Calculated properties

GGA-PBE predicts that monoclinic NbTa₂TiC₄ (#10) (uniaxial [010] strain of +0.8%) has a volume of 11.1 Å³/atom. GGA-PBE predicts that orthorhombic Fe₁₀Re₂Tm (#71) has a volume of 13.0 Å³/atom. GGA-PBE gives orthorhombic PbSi₃ (#42) a volume of 26.4 Å³/atom. LDA gives rhombohedral IrAl (#166) a volume of 13.7 Å³/atom. GGA-PBEsol gives Ru a volume of 13.2 Å³/atom. Experimentally, it has a volume of 13.57 Å³/atom (diffraction). PET-OMat-S (machine-learned potential) predicts that RuCoNiSi6 (P3m1) (+3% biaxial strain in the (0001) plane) has a volume of 14.2 Å³/atom. GGA-PBEsol predicts that ScNbO4 (Pmn21) (-2% uniaxial strain along [001]) has a volume of 11.2 Å³/atom. vdW-DF-C09 predicts that cubic TaMg₂ScO₆ (#225) has a volume of 12.5 Å³/atom. PET-MAD-S 1.6+D3(BJ) (machine-learned potential) predicts that tetragonal ZnSe (#129) ((001) biaxial strain, ε = -1.5%) has a volume of 22.0 Å³/atom. As measured, unstrained ZnSe (F-43m) has a volume of 22.76 Å³/atom (diffraction). EAM (force field) predicts that orthorhombic CuNi₃ (#65) has a volume of 11.6 Å³/atom. vdW-DF-cx predicts that 3R-TaS₂ has a volume of 18.7 Å³/atom. In the lab, TaS2 (Fmm2) shows a volume of 35.06 Å³/atom (diffraction). PBE+D3(BJ) gives romarchite (SnO) ((001) biaxial strain, ε = +2.4%) a volume of 18.0 Å³/atom. Experiment gives unstrained SnO (P4/nmm) a volume of 18.13 Å³/atom (296 K, diffraction).